First-principles data

HfGeTe$_{4}$ (Pmn2$_{1}$)
functional: r²SCAN+rVV10
calculated Kane energy at the minimum direct band gap: 0.58 eV
calculated absorption onset offset E$_{onset}$ − E$_{g}$: 0.24 eV

PtHg$_{4}$ (Im-3m)
functional: anisotropic Eliashberg theory in PBEsol
anisotropic Eliashberg T$_{c}$: 0.0 K

silver(I) oxide (P4$_{2}$/mnm)
functional: r2SCAN
net magnetic moment μ: 0.00 μB/atom

antiperovskite Mn$_{3}$SnN (Pm-3m)
functional: r2SCAN
transport spin polarization (negative if minority spins dominate): 0.0 %
minimum plasma energy ħω_p over all directions: 2.74 eV
largest principal plasma frequency: 2.74 eV
resistivity × mean free path (ρλ): 26.0 10⁻¹⁶ Ω m²
product of bulk resistivity and mean free path along the most favourable axis: 26.0 10⁻¹⁶ Ω m²
resistivity times electron mean free path along the axis where the product is largest: 26.0 10⁻¹⁶ Ω m²

MoO3 (Cmcm)
functional: r²SCAN+rVV10
crystal density: 4.23 g/cm3
decomposition energy ΔE$_{d}$ (compound minus competing phases): 17 meV/atom
cohesion energy: 5.71 eV/atom
measured: MoO3 (Pnma): density 4.69 g/cm³ (298 K); MoO3 (rhombic, Pnma): cohesive energy 5.5367 eV per atom (0 K)

beta-TeO2 (Pbca)
functional: r2SCAN
formation energy from the elements: -1.06 eV/atom
measured: formation enthalpy -325.3 kJ/mol, or -1.1238 eV/atom (tellurite, 298.15 K)

NaCaP (P-62m)
functional: r²SCAN+rVV10
dimensionless Fröhlich parameter α (electrons): 1.13
Fröhlich polaron binding energy for electrons: 39.8 meV
Fröhlich polaron coupling constant α$_{h}$ of valence-band holes: 1.62
E$_{b}$ of the large hole polaron: 57.7 meV
average LO phonon energy: 35 meV
static relative permittivity ε$_{s}$ entering the polaron model: 17.5

CsNaSn2O3 (R32)
functional: r²SCAN+rVV10
effective mass of electrons: 0.53 mₑ

Y$_{5}$AlGe$_{2}$ (Ama2)
functional: r2SCAN
rms Fermi velocity: 1.41 10⁵ m/s

Th$_{3}$PtCd$_{5}$ (P-6)
functional: r2SCAN
crystal density: 10.79 g/cm3
decomposition energy ΔE$_{d}$ (compound minus competing phases): 5 meV/atom
cohesion energy: 3.66 eV/atom
total density of states (TDOS) at E$_{F}$: 0.47 per eV per atom

KAgO (Cmme)
functional: r²SCAN+rVV10
crystal density: 4.65 g/cm3
decomposition energy ΔE$_{d}$ (compound minus competing phases): 52 meV/atom
cohesion energy: 3.15 eV/atom
measured: KAgO (tetragonal, I-4): density 4.01 g/cm³ (directly measured density)

NaLi$_{3}$SiO$_{4}$ (I4$_{1}$/a)
functional: r2SCAN
V/N: 10.1 Å³ per atom
measured: volume 10.20 Å³/atom (293 K, diffraction)

NaZnP (P4/nmm)
functional: r2SCAN
static relative permittivity: 15.7

Rb$_{2}$HgO$_{2}$ (R-3m)
functional: r2SCAN
static relative permittivity: 4.7

Sr$_{4}$Cu$_{4}$Cd (P-3m1)
functional: r2SCAN
formation energy from the elements: -0.08 eV/atom

KSb(BO$_{3}$)$_{2}$ (P-3)
functional: r2SCAN
calculated smallest direct gap: 4.51 eV